Computed values

Ba2CoMnAl2F14 in C2/c was studied in r2SCAN+U, where its mean atomic volume equals 12.7 Å³ per atom.
Within r2SCAN+rVV10, MnTeS in P2/m is found to have a mean atomic volume of 22.0 Å³ per atom.
Within r2SCAN, Zr8Sb in I4/mmm is found to have a mean atomic volume of 22.8 Å³ per atom.
triclinic C14H8Mn2N12W in P-1 was studied in r2SCAN+rVV10, where its mean atomic volume equals 12.9 Å³ per atom.
orthorhombic cesium metaphosphate in Pnma was studied in r2SCAN, where its mean atomic volume equals 19.8 Å³ per atom.
triclinic SnMgP2O7 in P-1 was studied in r2SCAN, where its mean atomic volume equals 12.3 Å³ per atom.
Within r2SCAN+rVV10, Sc2S3-type ytterbium sesquiselenide is found to have a mean atomic volume of 27.5 Å³ per atom. Experiment gives it a volume of 27.07 Å³/atom (298 K, diffraction).
Within r2SCAN, orthorhombic intermetallic HoPtAl in Pnma is found to have a mean atomic volume of 19.3 Å³ per atom.
orthorhombic intermetallic PrRh2Sn4 in Pnma was studied in r2SCAN, where its mean atomic volume equals 21.6 Å³ per atom.
Within r2SCAN+U, monoclinic sodium lithium neptunium chloride Na2LiNpCl8 in P2/m is found to have a mean atomic volume of 27.3 Å³ per atom.
Within r2SCAN+rVV10, orthorhombic rubidium bismuth selenide Rb8Bi2Se in Immm is found to have a mean atomic volume of 44.4 Å³ per atom.
tetragonal cesium rubidium hydride Cs2RbH3 in I4/mmm was studied in r2SCAN+rVV10, where its mean atomic volume equals 29.5 Å³ per atom.
cubic intermetallic Sc4NiPd in F-43m was studied in r2SCAN, where its mean atomic volume equals 19.3 Å³ per atom.
tetragonal intermetallic BaZn2AlSn in I4mm was studied in r2SCAN, where its mean atomic volume equals 24.1 Å³ per atom.
Au3Ge in Pmm2 was studied in r2SCAN, where its mean atomic volume equals 17.7 Å³ per atom.
tetragonal silver copper manganese fluoride Ag2CuMnF8 in I-4m2 was studied in r2SCAN+U, where its mean atomic volume equals 13.3 Å³ per atom.